DFT results

With WC, we obtain for an isolated sheet of SnBiSbTe4 an electron affinity of 4.37 eV.
With DFT (PBE), we obtain for an isolated sheet of Hf3TiS8 an electron affinity of 5.54 eV.
Experiment gives BaBrI (Pnma) an optical gap of 5.3 eV (78 K). Calculations on BaBrI in P3m1, #156 with GW (G₀W₀@LDA) yield a calculated band gap of 5.69 eV.
Calculations on ZrSiC2 in P63mc, #186 with MACE-MPA-0 (machine-learned potential) yield an elastic constant C44 of 23.29 GPa.
With HSE06@PBE, we obtain for Cd2LaSbO6 in R-3 a calculated band gap of 3.42 eV.
With DFT (PBE), we obtain for PbCd4Se5 in Imm2, #44 (under biaxial strain of +1.5% in the (010) plane) a calculated band gap of 1.09 eV.
With DFT (PBEsol), we obtain for Si3C2Ge in Cm, #8 a lattice constant a of 17.53 Å, a lattice constant b of 3.315 Å, a lattice constant c of 6.042 Å, a density of 3.620 g/cm³, a mean distance to the nearest neighbour of 1.946 Å and a β of the conventional cell of 109.0 °.
Calculations on CaMgS2 in P4/mmm, #123 with PET-MAD-S 1.6 (machine-learned potential) yield a volume of 20.6 Å³ per atom.